First-principles data

CsSrF3 (space group P4/mbm), neutral interstitial Cs, 30-atom cell, from the pure elements
functional: DFT (PBEsol)
formation energy: 3.95 eV

PtNi3 (space group R-3m)
functional: r2SCAN+rVV10
magnetic moment: 0.66 μB/atom
measured: Ni0.75Pt0.25 (alloy): saturation moment per atom = 0.44 μB

CoNiSn4 (11-20) surface (space group R-3m), 6.5 Å film
functional: r2SCAN+rVV10
work function φ: 4.55 eV

EuAgP (space group P63/mmc)
functional: r2SCAN meta-GGA
near-Fermi-level density of states (DOS, window half-width ≈ 0.4 eV): 1.932 states/eV per atom
spin polarization near the Fermi level: 99.17 %
highest spin moment of any atom: 6.912 μB

Ti2Ir (space group I4/mmm), neutral vacant Ti site, 27-atom cell
functional: DFT-LDA
near-Fermi-level density of states (DOS, window half-width ≈ 0.4 eV): 0.849 states/eV per atom

Ni2In3 (space group P-3m1), Ir substituting for Ni, 1 in 12
functional: DFT (PBEsol)
substitution energy E_sub: 0.16 eV

Pd2Te3 (space group P-3m1), neutral vacant Pd site (7-fold site), 30-atom cell
functional: r2SCAN+rVV10
near-Fermi-level density of states (DOS, window half-width ≈ 0.4 eV): 0.501 states/eV per atom

LaPbSbO6 (space group P312)
functional: DFT-LDA
calculated widest gap in the density of states around E_F: 2.078 eV
calculated gap between the highest occupied and lowest unoccupied levels: 2.078 eV

ZrPtGe (space group P63mc), (11-20) surface, 4.3 Å film
functional: r2SCAN meta-GGA
work function φ: 4.49 eV

Ba2YOsO6 (space group Fm-3m), Zr substituting for Y, 1 in 4
functional: DFT (PBEsol)
remark: not the ground state
substitution energy E_sub: -0.33 eV

Hf5ZrFeAs2 (space group Amm2)
functional: r2SCAN meta-GGA
aggregate shear-wave velocity V_S: 2.611 km s⁻¹
θ_D from elastic constants: 325.4 K

Ti5In2Sb (100) surface (space group I4/mmm), 4.1 Å film
functional: DFT (PBEsol)
work function φ: 4.13 eV

Ir2CuZn3 (space group P2/m)
functional: vdW-DF-C09
near-Fermi-level density of states (DOS, window half-width ≈ 0.4 eV): 0.277 states/eV per atom

Ba2Pt3Zn6 (space group P-62m)
functional: r2SCAN meta-GGA
unit-cell edge length a: 7.883 Å
cell parameter along the c axis: 4.284 Å
ρ: 9.020 g cm⁻³
average nearest-neighbor distance: 2.710 Å
minimum nearest-neighbour distance: 2.533 Å

Ga2TeS, neutral vacant Ga site (next to 1 Ga and 3 S) in a sheet, 48-atom cell
functional: DFT-LDA
remark: doubtful
work function φ: 5.20 eV

AgHS (110) surface (space group Ama2), 10.8 Å film
functional: TASK
valence band maximum below the vacuum level: 5.44 eV

Mg2RhAu4 (space group I4/mmm), neutral Rh-on-Au antisite, 28-atom cell
functional: DFT-LDA
near-Fermi-level density of states (DOS, window half-width ≈ 0.4 eV): 0.486 states/eV per atom

CaFeO3 (space group Pnma)
functional: r2SCAN meta-GGA
unit-cell edge length a: 5.320 Å
b: 7.479 Å
cell parameter along the c axis: 5.286 Å
measured: a = 5.35, b = 7.54, c = 5.33 Å (300 K, powder diffraction, on the paper's own axes)

Ca2Pd2Cu (100) surface (space group Fdd2), 9.6 Å film
functional: HSE06 hybrid DFT
calculated band gap: 0.00 eV

SrMg2Au (space group Cmcm)
functional: WC
near-Fermi-level density of states (DOS, window half-width ≈ 0.4 eV): 0.537 states/eV per atom

GeSi4C4Sn (space group Cm), Al substituting for Ge, 1 in 5
functional: HSE06 hybrid DFT
substitution energy E_sub: 0.09 eV

BAl4PSb4 (space group Cm)
functional: HSE06 hybrid DFT
remark: doubtful
calculated band gap: 0.34 eV

PuRu (110) surface (space group Pm-3m), 7.0 Å film
functional: DFT-LDA
remark: doubtful: it includes the strain energy of another functional's geometry
surface energy σ: 1.48 J m⁻²

InAlS2 (space group Pnma), neutral Al-on-In antisite, 32-atom cell, from the pure elements
functional: MACE-MPA-0 (machine-learned potential)
remark: doubtful: it includes the strain energy of another functional's geometry
formation energy: 0.67 eV

HfZrTiNi4As3P (space group Pm)
functional: DFT-LDA
remark: doubtful: the average over energy may be far from the value at the Fermi level itself, and can even change the other way
near-Fermi-level density of states (DOS, window half-width ≈ 0.4 eV): 0.418 states/eV per atom

ScZr2Ni2 (space group P4/mbm)
functional: HSE06 hybrid DFT
remark: doubtful: it includes the strain energy of another functional's geometry
formation energy from the elements: -0.33 eV atom⁻¹

TiRu3Al2 (010) surface (space group Cmmm), 12.7 Å film
functional: r2SCAN+rVV10
surface energy σ: 2.63 J m⁻²

Ag2Cu7 (space group R-3)
functional: DFT (PBEsol)
remark: without LO-TO splitting
ω_max(Γ): 233 1/cm

GaSe, Te-on-Se substitution (site 1 of 3) in a sheet, 1 in 18
functional: HSEsol
calculated widest gap in the density of states around E_F: 2.589 eV
calculated gap between the highest occupied and lowest unoccupied levels: 2.589 eV

LaYSeS (space group R3m), Sc-on-Y substitution, 1 in 7
functional: DFT (PBEsol)
near-Fermi-level density of states (DOS, window half-width ≈ 0.4 eV): 0.466 states/eV per atom

ScHf3Al8 (space group P3m1), neutral Sc-on-Hf antisite (next to 12 Al, 3 Hf and 1 Sc), 36-atom cell
functional: HSE06 hybrid DFT
near-Fermi-level density of states (DOS, window half-width ≈ 0.4 eV): 0.339 states/eV per atom

MoRu2Al, (110)-oriented slab, about 8 Å thick
functional: r2SCAN meta-GGA
work function φ: 4.81 eV